hexagonal Cu₂Y₂Te (P-6m2, no. 187) / PBEsol (remark: without LO-TO splitting) / highest-frequency Γ mode without LO–TO splitting: 247 cm⁻¹
cubic SnCuAgZr (F-43m, no. 216) / PBEsol / average DOS within approximately ±0.2 eV of the Fermi level: 0.478 states/eV per atom / ⟨v_F⟩: 4.342 10⁵ m/s
tetragonal CdAuAgSiS₄ (I-4, no. 82) / mBJ / electron effective mass m*: 0.26 m_0
In2GaNAs2 (P3m1) / PBEsol (remark: without LO-TO splitting) / highest-frequency Γ mode without LO–TO splitting: 553 cm⁻¹
MoIr3 (P63/mmc) / SevenNet-0 (machine-learned potential) / atomic volume: 14.8 Å3/atom [experiment: volume 14.29 Å³/atom (diffraction)]
monoclinic Co₃Ru₂ (C2/m, no. 12) / r2SCAN / average DOS within approximately ±0.4 eV of the Fermi level: 1.025 states/eV per atom / spin polarization near E_F: -33.91 % / largest single-site spin moment (m_max): 1.993 μB
rhombohedral Al₂Ga₂AsSb₃ (R3m, no. 160) / PET-OMat-S (machine-learned potential) / modulus of rigidity (Hill average): 29.10 GPa / Hill Young's modulus E_H: 72.93 GPa / elastic constant C11: 91.91 GPa / elastic constant C12: 29.96 GPa / elastic constant C13: 24.22 GPa / elastic constant C33: 102.3 GPa
orthorhombic SnIn₂O₅ (Cmcm, no. 63) / PBEsol / heat of formation: -1.63 eV atom⁻¹
YGaF6 (Fm-3m) / SevenNet-0 (machine-learned potential) / bulk modulus B: 93 GPa
Ti3NbPdPt (I4/mmm) / PBEsol / atomic volume: 15.7 Å3/atom
orthorhombic ScLuS₂BrCl (Pmm2, no. 25) / SevenNet-l3i5+D3(BJ) (machine-learned potential) / atomic volume: 24.9 Å3/atom
tetragonal Ga₂AgLiTe₄ (I-4, no. 82) / SG4 / electron effective mass m*: 0.12 m_0
tetragonal Si₇C (P-4m2, no. 115), -0.5% biaxial strain in the (001) plane / r2SCAN / E_strained − E_unstrained: 0.572 meV/atom / average of the two in-plane principal stresses (tension taken as positive): -1.059 GPa
Ti2SnS5Te (P1) / rVV10 / atomic volume: 23.1 Å3/atom
TlCuTe (P4/nmm) / rVV10 / frequency of the lowest Γ-point optical mode (negative values denote imaginary frequencies): -41.91 cm⁻¹
tetragonal ordered Mg₀.₈Zn₀.₂Se (I4/m, no. 87) / SevenNet-l3i5 (machine-learned potential) / elastic constant C44: 36.50 GPa / Hill-averaged Poisson ratio: 0.287 / longitudinal acoustic velocity (polycrystalline average): 4.967 km/s / v_t (polycrystal): 2.712 km/s / θ_D from elastic constants: 328.4 K
Ga2AlPSb2 (P3m1), -1% biaxial strain in the (10-10) plane / r2SCAN / frequency of the lowest Γ-point optical mode (negative values denote imaginary frequencies): 45.93 cm⁻¹
rhombohedral ordered Sr₀.₅Ca₀.₅O (R-3m, no. 166) / mTASK / electron effective mass m*: 0.55 m_0
PbRuTeO6 (P312), at 2.5 GPa / CAM-B3LYP / atomic volume: 14.0 Å3/atom
cubic Si₄GeC₃ (P-43m, no. 215) / OFR2 / average DOS within approximately ±0.4 eV of the Fermi level: 0.155 states/eV per atom / ΔE_mix vs. F-43m SiC and F-43m SiGe: 384.8 meV/atom
orthorhombic AuTa (Cmmm, no. 65) / PBEsol / unit cell dimension a: 4.062 angstrom / b-axis lattice constant: 4.073 angstrom / cell parameter along the c axis: 4.108 angstrom / ρ: 18.47 g/cm3 / mean NN distance: 2.876 angstrom / average bond length from Au to its 12 closest atoms: 2.886 angstrom
monoclinic Ga₂Li₂S₃Se (C2, no. 5) / r2SCAN / electron effective mass m*: 0.35 m_0
rhombohedral BiLaCaTe (R3m, no. 160) / MVS / hole conductivity effective mass (directional harmonic mean): 0.471 m_0
Ta3NbRu2 (Amm2) / HSE06 / calculated electronic band gap: 0.00 eV
cubic SnCuScMg (F-43m, no. 216), on the lattice of MgScPdSn / PBEsol / frequency of the lowest Γ-point optical mode (negative values denote imaginary frequencies): 81.00 cm⁻¹ / average distance an electron travels between collisions at 300 K: 7.739 nm
AlBr2I (P-1) / LDA+SOC / calculated smallest valence-to-conduction band gap at the same k-point: 3.061 eV
orthorhombic InLiSeS (I2₁2₁2₁, no. 24) / PBEsol / frequency of the lowest Γ-point optical mode (negative values denote imaginary frequencies): 70.42 cm⁻¹
rhombohedral BaBiO3 (R-3), +2.25% biaxial strain in the (11-20) plane, other dimensions held / r2SCAN (remark: doubtful: two programs disagree under PBEsol) / distance from barium to the closest atom in its first coordination shell: 2.767 angstrom / longest Ba–neighbour distance in the first coordination sphere: 2.861 angstrom
rhombohedral Sc₃LaO₆ (R-3, no. 148) / PBEsol0+SOC / calculated electronic band gap: 6.30 eV
tetragonal ZnAg₂Au (P4/mmm, no. 123), on the lattice of AuCu2Zn / r2SCAN / electrical resistivity at 300 K: 3.2 μΩ-cm
HgZn2S2Se (Imm2) / M11 / calculated smallest valence-to-conduction band gap at the same k-point: 6.195 eV
tetragonal HgLi₂Te₂ (I4/mmm, no. 139) / MACE-MPA-0 (machine-learned potential) / heat of formation: -0.57 eV atom⁻¹